r²SCAN+rVV10 predicts that KNa2Zr5Ni4Cu2Sn6 (#156) has a mean atomic volume of 23.1 Å^3/atom. r²SCAN gives L10 NiCu a mean atomic volume of 10.9 Å^3/atom. r²SCAN predicts that In18RuMoReO36 (#143) has a mean atomic volume of 12.3 Å^3/atom. HSE06 predicts that Cs3Ge3As (R3m) has a mean atomic volume of 42.6 Å^3/atom. r²SCAN predicts that Ni5Cd2GeB2 (#127) has a mean atomic volume of 11.5 Å^3/atom. HSE06 predicts that SrNd2Co2ThO8 (#123) has a mean atomic volume of 13.9 Å^3/atom. r²SCAN predicts that ordered Cs0.25Na0.75C6 (#187) has a mean atomic volume of 14.0 Å^3/atom. r²SCAN+rVV10 predicts that KHf4N5 (R-3m) has a mean atomic volume of 12.8 Å^3/atom. r²SCAN gives scandium niobate (ScNbO4) (#13) a mean atomic volume of 13.2 Å^3/atom. PBEsol gives BaSrCa5Bi2SiO6 (Cmcm) a mean atomic volume of 20.7 Å^3/atom. r²SCAN+D4 predicts that 1T-tantalum diselenide has a mean atomic volume of 22.5 Å^3/atom. Experimentally, TaSe2 (P63/mmc) has a volume of 21.75 Å³/atom (diffraction). r²SCAN+rVV10 predicts that Sr2CO4 (Pnma) has a mean atomic volume of 11.9 Å^3/atom. r²SCAN predicts that Sc2Zr5GeSe14 (P1) has a mean atomic volume of 25.9 Å^3/atom. r²SCAN predicts that LiZr4O4N2 (#10) has a mean atomic volume of 12.4 Å^3/atom. r²SCANh gives Cu12Cd6Sb2Si5Te11S12 (#1) a mean atomic volume of 23.6 Å^3/atom. r²SCAN+rVV10 gives copper aluminum telluride (CuAlTe2) (#14) a mean atomic volume of 26.9 Å^3/atom. r²SCAN+U+rVV10 gives monoclinic copper(II) oxide (#15) a mean atomic volume of 10.2 Å^3/atom. Experimentally, it has a volume of 10.13 Å³/atom (diffraction). r²SCAN+U predicts that LaMn2AuTe2O12 (#15) has a mean atomic volume of 12.9 Å^3/atom. r²SCAN+rVV10 gives ordered Ge0.2Si0.8C (#4) a mean atomic volume of 10.6 Å^3/atom. r²SCAN gives Ca7Pb2Ge7F48 (#1) a mean atomic volume of 14.6 Å^3/atom. r²SCAN gives Fe3Ni4Al (#139) a mean atomic volume of 11.4 Å^3/atom. r²SCAN gives Nb12BeAl4SiC6 (#174) a mean atomic volume of 14.2 Å^3/atom. r²SCAN predicts that Sc5GeS4 (#87) has a mean atomic volume of 18.4 Å^3/atom. r²SCAN gives BaBe13 (P-6) a mean atomic volume of 12.2 Å^3/atom. r²SCAN predicts that Zr5IrTe3 (#12) has a mean atomic volume of 23.9 Å^3/atom. r²SCAN predicts that ZrRuTe (F-43m) has a mean atomic volume of 20.8 Å^3/atom. r²SCAN+U predicts that CuTaO3 (#167) has a mean atomic volume of 11.1 Å^3/atom. r²SCAN predicts that Hf3Nb2VGe3 (P63/mcm) (no spin) has a mean atomic volume of 17.3 Å^3/atom. r²SCAN predicts that Y2PdSn6 (Cmmm) has a mean atomic volume of 25.0 Å^3/atom. r²SCAN gives Pd4Sb (#12) a mean atomic volume of 16.1 Å^3/atom. r²SCAN gives Ba4PdIn2O8 (#139) a mean atomic volume of 16.9 Å^3/atom. r²SCAN predicts that Hf4CN (#164) has a mean atomic volume of 15.9 Å^3/atom.